Simulation summary

We ran PBEsol on Sn$_2$SrCaO$_6$ (P4/mmm) and found that its calculated E$_g$ is 1.48 eV.

When wurtzite GaN (strained +1.8% in shear between [0001] and [11$\bar{2}$0]) is calculated with PBE (remark: without LO-TO splitting), the maximum zone-center phonon frequency (no LO-TO splitting) is 653 cm-1. Experimentally, unstrained GaN (P63mc) has a highest zone-centre phonon of 692 cm⁻¹ (300 K, inelastic x-ray scattering).

We ran PBEsol on NbZrC$_2$ (R$\bar{3}$m) and found that its average DOS within approximately ±0.2 eV of the Fermi level is 0.295 states/eV per atom.

When BiTi$_2$LaO$_6$ (R32) (+1.6% isotropic strain within the (0001) plane) is calculated with PBEsol, the cell volume per atom is 12.2 Å^3/atom.

We ran PBE on a sheet of HfTiSe4 (+1% uniaxial strain along a shortest lattice vector) and found that its a-axis length is 3.699 Å, its lattice parameter b is 6.330 Å, its average nearest-neighbor distance is 2.606 Å, its vertical distance between the top and bottom atoms is 3.157 Å, its distance from hafnium to the closest atom in its first coordination shell is 2.663 Å and its maximum distance from Hf to its first-shell neighbors is 2.673 Å.

We ran PBE on Ti$_2$WTa$_4$C$_7$ (Cm) and found that its cell volume per atom is 10.8 Å^3/atom.

We ran PET-OMAD-S (machine-learned potential) on ZrHf$_3$O$_8$ (P$\bar{4}$2m) (-0.75% isotropic strain within the (001) plane) and found that its energy relative to the unstrained structure is 2.171 meV atom⁻¹ and its average in-plane stress (σ$_{xx}$ + σ$_{yy}$)/2 (tensile > 0) is -4.300 GPa.

We ran SCAN on SiO$_2$ (P6$_2$22) ((10$\bar{1}$0)-plane biaxial strain: +1.5%, cell clamped out of plane) and found that its electron effective mass is 0.51 m_0. When SiO2 (amorphous) is measured, the electron mass is 0.5 m_e (film, tunnelling effective mass, thermally grown thin oxide, Fowler-Nordheim tunnelling).

We ran r2SCAN on a two-dimensional crystal of GeCrTe$_3$ and found that its largest atomic spin magnetic moment is 3.244 μ_B.

We ran PET-OMat-S (machine-learned potential) on Ni$_2$PdCo (I$\bar{4}$m2) and found that its modulus of rigidity (Hill average) is 80.44 GPa, its aggregate Young's modulus Y (VRH) is 208.8 GPa, its c$_{11}$ is 235.5 GPa, its c$_{12}$ is 143.2 GPa, its c$_{13}$ is 136.4 GPa and its c$_{33}$ is 245.0 GPa.

When Al$_3$InZn$_2$O$_8$ (R$\bar{3}$m) (strained +2.4% in shear between [1$\bar{1}$00] and [0001]) is calculated with PBEsol, the electron effective mass is 0.30 m_0.

When γ-Ge$_3$N$_4$ is calculated with GLLB-SC, the calculated E$_g$ is 3.01 eV.

We ran MACE-MPA-0 (machine-learned potential) on SnHf$_2$SiO$_8$ (I$\bar{4}$m2) (+2% isotropic strain within the (001) plane) and found that its cell volume per atom is 12.6 Å^3/atom.

We ran PBEsol on LiInO2 (I41/amd) (-3.6% biaxial strain in the (001) plane, other dimensions held) (remark: without LO-TO splitting) and found that its maximum zone-center phonon frequency (no LO-TO splitting) is 659 cm-1.

We ran CHGNet 0.3.0+D3(BJ) (machine-learned potential) on PbZrO3 (Amm2) (+1.6% biaxial strain in the (001) plane, other dimensions held) and found that its energy relative to the unstrained structure is 7.242 meV atom⁻¹ and its average in-plane stress (σ$_{xx}$ + σ$_{yy}$)/2 (tensile > 0) is 4.548 GPa.

We ran optB86b-vdW on γ-TiH (P42/mmc) and found that its calculated E$_g$ is 0.00 eV.

We ran r2SCAN on a two-dimensional crystal of MoWO$_6$ (ε$_{biax}$ = -0.75% in plane) (remark: doubtful) and found that its ionization potential (IP) is 8.26 eV.

When Sc$_2$O$_3$ (R$\bar{3}$c) (6 GPa) is calculated with PBEsol, the calculated smallest direct gap is 4.357 eV. Experiment gives Sc2O3 (cubic, Ia-3) at ambient pressure a band gap of 6.0 eV.

When HgCdS$_2$ (R3m) (same cell size and shape as MgHgS$_2$) is calculated with PBE, the calculated E$_g$ is 0.23 eV.

We ran PBEsol on Sn$_2$Sb$_2$Te$_5$ (P$\bar{1}$) (P$\bar{1}$-ordered, unlike-pair fraction 39%) and found that its cell volume per atom is 32.4 Å^3/atom.

We ran PBEsol on Mg3B2O6 (Pnnm) (-0.75% biaxial strain in the (010) plane) and found that its cell volume per atom is 9.2 Å^3/atom. As measured, unstrained Mg3B2O6 (Pnnm) has a volume of 9.29 Å³/atom (diffraction).

When MnSe (P63/mmc) (+1% biaxial strain in the (10-10) plane) is calculated with rSCAN, the largest atomic spin magnetic moment is 4.101 μ_B.

When BiSbTe3 (P3m1) (+4.5% uniaxial strain along [11-20], other dimensions held) is calculated with LDA (remark: doubtful: the gap is so narrow that the bands may be crossed or inverted), the calculated smallest direct gap is 0.109 eV.

When W$_2$VCN$_2$ (Cm) is calculated with PBEsol, the formation energy per atom is -0.70 eV/atom.